CoGe4Mn3Y2 in P-4m2, tetragonal
functional: PBEsol
net magnetization: 0.6 μB per atom

AuBaSiZn2 in I4mm, tetragonal
functional: PBEsol
atomic volume: 21 Å^3/atom

CGaTa2 MAX phase, under uniaxial strain of +0.75% in the [1-100] direction
functional: r2SCAN
density of electronic states g(E) within roughly 0.2 eV on either side of the Fermi level: 0.365 states/eV per atom
strain energy: 0.658 meV atom⁻¹
tension-positive uniaxial stress: 1.942 GPa

perovskite potassium trifluoronickelate in Pm-3m, cubic
functional: r2SCAN
average electron effective mass: 2.35 m0

InSc2Zr in P4/mmm, tetragonal
functional: HSE12s
bulk modulus: 76 GPa

In2ScZn in P4/mmm, tetragonal
functional: BLYP
density of electronic states g(E) within roughly 0.2 eV on either side of the Fermi level: 0.357 states/eV per atom
mean Fermi speed: 7.214 10⁵ m/s

Ga2O2Ti5Zr in Amm2, orthorhombic, keeping the Hf5ZrGa2O2 lattice
functional: HISS
calculated bandgap energy: 0.0 eV

C4N5S3 in P-1, triclinic
functional: OFR2
calculated bandgap energy: 0.0 eV

Al2Mn3PdZr2 in P3m1, trigonal
functional: PBEsol
density of electronic states g(E) within roughly 0.2 eV on either side of the Fermi level: 1.053 states/eV per atom
spin polarisation near the Fermi level: -28.26 %
largest single-site spin moment (m_max): 2.925 μ_B

Ca2NSbZn in P2_1/m, monoclinic
functional: HSE06
calculated direct gap E_g,dir: 1.446 eV

CuHf5Mn4 in P4/mmm, tetragonal, under uniaxial strain of -1.2% in the [110] direction
functional: HSEsol
density of electronic states g(E) within roughly 0.2 eV on either side of the Fermi level: 0.596 states/eV per atom
spin polarisation near the Fermi level: -41.12 %
largest single-site spin moment (m_max): 3.288 μ_B

Cs4KCuO2Se in P4/mmm
functional: SCAN+rVV10
heat of formation: -1.2 eV atom⁻¹

Al4As2GaSb3 in I-4m2, tetragonal
functional: r2SCAN
calculated bandgap energy: 1.2 eV

CdMgS2 in Cmc2_1, orthorhombic
functional: HSE06
remark: doubtful: the result may have an error that comes from the set-up or the analysis
average first-shell bond length around the S site: 2.463 Å

Co3FePt in P2_1/m, monoclinic, under biaxial strain of +1.5% in the (001) plane, other dimensions fixed
functional: HSE06
calculated bandgap energy: 0.0 eV

C4H15B11Br6Ge in P-1, triclinic
functional: r2SCAN+D3(BJ)
heat of formation: -0.3 eV atom⁻¹

Hf2CuCo3 in P63/mmc
functional: PET-OMat-S (machine-learned potential)
heat of formation: -0.3 eV atom⁻¹

delafossite CuO2Sc in R-3m, rhombohedral, under biaxial strain of +3% in the (0001) plane
functional: TPSS
strain energy: 14.54 meV atom⁻¹
avg. in-plane stress (+ = tension): 6.081 GPa

Cr3Ru in Pm-3n, on the lattice of Cr3Co
functional: PET-OMat-S (machine-learned potential)
Voigt–Reuss–Hill shear modulus: 111.7 GPa
E_VRH: 304.6 GPa
elastic modulus C11: 579.6 GPa
elastic modulus C12: 269.2 GPa
elastic modulus C44: 89.40 GPa
Poisson's ratio ν_H in the Hill approximation: 0.364

Ca3Cd2AsP3 in Cm
functional: HSE06
heat of formation: -0.9 eV atom⁻¹

CoCuLuP2 in I-4m2, tetragonal, keeping the LaCuCoP2 lattice
functional: PBEsol+DMFT
maximum dynamically screened moment of a d shell in the paramagnetic state: 0.183 μ_B
max. d-shell μ_inst: 1.370 μ_B
m*/m_band: 1.255

barium aluminum niobate in Fm-3m, cubic
functional: vdW-DF2
calculated direct gap E_g,dir: 2.898 eV

S4Sc2Sr in I422, tetragonal
functional: r2SCAN
average electron effective mass: 0.86 m0

CO2 in Pbcn, at 1 GPa
functional: LDA
remark: doubtful
hole conductivity effective mass (directional harmonic mean): 2.956 m0

metallic lithium in I4/mmm, tetragonal
functional: rMS-RPBEl
atomic volume: 21 Å^3/atom
experimental value: Li (Im-3m): volume = 21.05 Å³/atom (20 K, diffraction)

CaO4Sb2 in I4/mmm, tetragonal
functional: r2SCAN
calculated direct gap E_g,dir: 1.746 eV

MgRuIn in Amm2
functional: r2SCAN
atomic volume: 17 Å^3/atom

Chevrel-phase Mo6S8U
functional: PBEsol+SOC
density of electronic states g(E) within roughly 0.4 eV on either side of the Fermi level: 0.463 states/eV per atom
largest single-site spin moment (m_max): 1.814 μ_B
largest orbital moment magnitude on any atom: 2.956 μ_B

tetragonal silicon(IV) sulfide in I-42d, tetragonal, pressurized to 6 GPa
functional: LDA
hole conductivity effective mass (directional harmonic mean): 0.926 m0

Mo2RhNi in Pmmn, +1.5% biaxial strain in the (001) plane
functional: PBEsol
atomic volume: 14 Å^3/atom

Fe6Ge6Hf in P6/mmm, hexagonal
functional: AM05
density of electronic states g(E) within roughly 0.4 eV on either side of the Fermi level: 1.018 states/eV per atom
spin polarisation near the Fermi level: -38.95 %
largest single-site spin moment (m_max): 1.339 μ_B
experimental value: ordered moment = 1.9 μB (for Fe, at a low temperature, by neutron diffraction, on a powder)

Pd3Si4 in C2/m
functional: PBEsol
atomic volume: 15 Å^3/atom